Calculated properties

r2SCAN meta-GGA gives CaBi<sub>2</sub>Pb in P4/mmm (+1% uniaxial strain along [100]) an electronic density of states near the Fermi level (within about 0.2 eV) of 0.521 states/eV per atom, a ⟨v<sub>F</sub>⟩ of 7.344 10⁵ m/s, an elastic strain energy of 0.229 meV atom⁻¹ and a uniaxial stress σ (positive in tension) of 0.222 GPa.
DFT-LDA gives WReSe2Te2 in P3m1 a total magnetic moment per atom of 0.00 μ_B/atom.
MACE-MPA-0 (machine-learned potential) predicts that TiMoNi<sub>2</sub>Si<sub>4</sub> in P2/m has a volume of 13.2 Å^3/atom.
PET-OMAD-S (machine-learned potential) predicts that Ga<sub>3</sub>V<sub>3</sub>N<sub>8</sub> in P-6 has a softest optical mode frequency at q = 0 (negative if unstable) of -38.46 cm-1.
r2SCAN meta-GGA predicts that Sr<sub>3</sub>CoVO<sub>7</sub> in Aea2 has a total magnetic moment per atom of 0.00 μ_B/atom.
MACE-MPA-0 (machine-learned potential) gives ordered NiS<sub>0.5</sub>Se<sub>0.5</sub> in R-3m a bulk modulus K of 112 GPa.
GGA-PBEsol gives a 2D sheet of NaSbSeTe (-2.4% uniaxial strain along a shortest lattice vector) a calculated band gap E<sub>g</sub> of 0.15 eV.
HSE06@PBE gives Ba<sub>2</sub>ZrSnO<sub>6</sub> in P4/mmm (-3% uniaxial strain along [001]) a calculated band gap E<sub>g</sub> of 4.39 eV. Experimentally, unstrained BaZr0.5Sn0.5O3 (alloy, Pm-3m) has a band gap of 4.2 eV (UV-vis diffuse reflectance at room temperature).
r2SCAN meta-GGA predicts that NiAl<sub>2</sub> in P-3m1 (remark: without LO-TO splitting) has a maximum zone-center phonon frequency (no LO-TO splitting) of 371 cm-1.
AM05 predicts that ordered Co<sub>2</sub>Ge<sub>0.5</sub>Si<sub>0.5</sub> in P-6m2 (at 2.5 GPa) has an electronic density of states near the Fermi level (within about 0.2 eV) of 0.975 states/eV per atom.
GGA-PBE predicts that Al3AsSb2 in P-4m2 (+0.75% uniaxial strain along [001]) has a volume of 28.0 Å^3/atom.
PET-MAD-S 1.6 (machine-learned potential) gives TiSi<sub>2</sub>O<sub>6</sub> in C2 (-0.75% biaxial strain in the (001) plane) a volume of 14.2 Å^3/atom.
r2SCAN meta-GGA gives Hf2ZrTiO8 in C222 (+0.5% biaxial strain in the (001) plane) a softest optical mode frequency at q = 0 (negative if unstable) of 100.7 cm-1.
WC predicts that MnFe in Pm-3m has an elastic Debye temperature θ<sub>D</sub> of 540.9 K.
PET-OMAD-S (machine-learned potential) predicts that minium (trilead tetraoxide) (-1% uniaxial strain along [100]) has an elastic strain energy of 0.096 meV atom⁻¹ and a uniaxial stress σ (positive in tension) of -0.235 GPa.
PBE+D3 gives ordered In<sub>0.5</sub>Ga<sub>0.25</sub>Al<sub>0.25</sub>N in I-4 (+3% biaxial strain in the (001) plane) a volume of 13.6 Å^3/atom.